Calculated properties

- HfSSe (No. 156): LDA (VWN) computed band gap 0.45 eV
- intermetallic Hf₃Ta₂Ga₃ (No. 193): PET-OMat-S (machine-learned potential) lowest optical phonon at the zone centre (negative if imaginary) 51.74 cm⁻¹
- Ba₂SnZrO₆ (barium tin zirconium oxide) (No. 123): rigid-ion Morse (force field) volume 14.4 Å³/atom
- YTi₂S₄I (No. 123): LDA computed band gap 0.00 eV
- ordered LiTa₀.₅Nb₀.₅O₃ (No. 146), -3% uniaxial strain along [0001]: PBEsol mean transverse strain 0.884 %
- Cu₆SeS₅ (No. 156), +3% shear strain between [0001] and [1-100]: PET-MAD-S 1.6 (machine-learned potential) energy relative to the unstrained cell 0.472 meV/atom, shear stress 0.329 GPa
- Hf₂CN (No. 166), +1% biaxial strain in the (0001) plane, other dimensions held: PBEsol (remark: doubtful) energy relative to the unstrained cell 4.747 meV/atom
- PtNi₃Si₄ (platinum nickel silicide) (No. 26), +2% uniaxial strain along [100]: PBE longest distance from Ni to its first shell of neighbours 2.824 Å, mean transverse strain -0.789 %
- intermetallic LiPt₇ (No. 225), +1.6% uniaxial strain along [110]: PET-OMat-S (machine-learned potential) energy relative to the unstrained cell 2.069 meV/atom, uniaxial stress, positive in tension 2.610 GPa
- matlockite-type SrFBr (P4/nmm): LDA (VWN) mean electron effective mass 0.39 m_e
- InGaN2 (Cm): PBEsol shortest distance from N to its first shell of neighbours 1.938 Å, longest distance from N to its first shell of neighbours 2.188 Å
- rock-salt SnP: PBEsol density 5.929 g/cm³, mean distance to the nearest neighbour 2.757 Å, lattice constant a 5.514 Å, mean distance from the P site to its 6 nearest neighbours 2.757 Å; vs experimental value: density 5.86 g/cm³ (NaCl type, high-pressure phase quenched to ambient, powder X-ray diffraction), a = 5.536 Å (NaCl type, high-pressure phase quenched to ambient, powder X-ray diffraction)
- β-SnTe: r2SCAN longitudinal speed of sound in a polycrystal 3.552 km/s, transverse speed of sound in a polycrystal 2.063 km/s, elastic Debye temperature 213.9 K; vs experimental value: longitudinal speed of sound 3.005 km/s, transverse speed of sound 1750 m/s, or 1.75 km/s (ultrasonic pulse echo), Debye temperature 132 K (cubic)
- ordered Sn₀.₆₂₅Ge₀.₃₇₅O (No. 8), at 1 GPa: r2SCAN+rVV10 mean electron effective mass 0.39 m_e
- rhombohedral perovskite LaGaO₃: r2SCAN volume 11.8 Å³/atom; vs experimental value: volume 11.91 Å³/atom (diffraction)
- rock-salt CsCl: LDA (remark: doubtful) hole mass (harmonic mean over directions) 1.586 m_e
- CdSnGe₂O₇ (No. 5), -1% uniaxial strain along [100]: LAK mean electron effective mass 0.28 m_e
- 3R graphite (C), started as C2/m: optB86b-vdW energy relative to the P63/mmc structure 0.15 meV/atom
- ordered WS₀.₇₅Te₁.₂₅ (No. 6): rev-vdW-DF2 density of states within about 0.4 eV of the Fermi level 0.291 states/eV per atom
- KAlSiO4 (P31c), -3% biaxial strain in the (0001) plane: PBEsol volume 13.8 Å³/atom; vs experimental value: unstrained KAlSiO4 (P31c): volume 14.32 Å³/atom (diffraction)
- intermetallic W₂Ni (No. 225): PBEsol+SOC density of states within about 0.2 eV of the Fermi level 1.280 states/eV per atom, mean Fermi velocity 3.375 10⁵ m/s
- ZrMoS5 (I4mm), at 2 GPa: PBEsol lattice constant a 6.423 Å, lattice constant c 11.27 Å, density 2.482 g/cm³, mean distance to the nearest neighbour 2.253 Å, shortest distance from S to its first shell of neighbours 2.173 Å, longest distance from S to its first shell of neighbours 2.409 Å
- ordered PbSnTe₀.₅S₀.₅Se (No. 123): LDA formation energy -0.40 eV/atom
- ordered ScGa₀.₅Al₀.₅O₃ (No. 146): SevenNet-0 (machine-learned potential) elastic constant C44 76.96 GPa, Poisson's ratio (Hill average) 0.305, longitudinal speed of sound in a polycrystal 7.988 km/s, transverse speed of sound in a polycrystal 4.232 km/s, elastic Debye temperature 642.2 K
- CdI2, sheet, +3% biaxial strain in its plane: SevenNet-0 (machine-learned potential) lowest optical phonon at the zone centre (negative if imaginary) 42.91 cm⁻¹
- Ti₃VO₈ (titanium vanadium oxide) (No. 65), +2.4% biaxial strain in the (100) plane: PBEsol lattice constant a 6.405 Å, lattice constant b 6.650 Å, lattice constant c 5.968 Å, density 4.214 g/cm³, mean distance to the nearest neighbour 1.944 Å, shortest distance from Ti to its first shell of neighbours 1.949 Å
- WMoSSe3 (P3m1): SevenNet-0 (machine-learned potential) (remark: doubtful: it includes the strain energy of another functional's geometry) formation energy -0.71 eV/atom
- LaYO₃ (lanthanum yttrium oxide) (No. 8), +2% biaxial strain in the (001) plane, other dimensions held: LDA energy relative to the unstrained cell 11.56 meV/atom, mean in-plane stress, positive in tension 6.365 GPa
- ordered K₀.₅Li₀.₅TaO₃ (No. 155): HSE06@PBE computed smallest direct gap 4.391 eV
- Ba2ZrTiO6 (P4mm): PBE0 computed band gap 4.64 eV; vs experimental value: Ba2ZrTiO6 (alloy, Pm-3m): band gap 3.3 eV (diffuse reflectance)
- CaZnO₂ (calcium zinc oxide) (No. 115): SevenNet-l3i5 (machine-learned potential) shear modulus (Hill average) 24.06 GPa, Young's modulus (Hill average) 66.60 GPa, elastic constant C11 153.7 GPa, elastic constant C12 61.00 GPa, elastic constant C13 87.54 GPa, elastic constant C33 97.15 GPa
- intermetallic GaPt₇ (No. 225), on the lattice of LiPt7: PBEsol mean distance to the nearest neighbour 2.738 Å, mean distance from the Ga site to its 12 nearest neighbours 2.738 Å